With PBE+D3(BJ), we obtain for rhombohedral ZnIn2S4 (space group R3m) a cell volume per atom of 22.7 Å³/atom. Experimentally, it has a volume of 22.65 Å³/atom (diffraction).
Calculations on a 2D form of SiC (space group P-6m2) (3 layers) with LDA yield an ionization energy of 5.45 eV. As measured, SiC (cubic, F-43m) has an ionisation energy of 7 eV (photoemission threshold).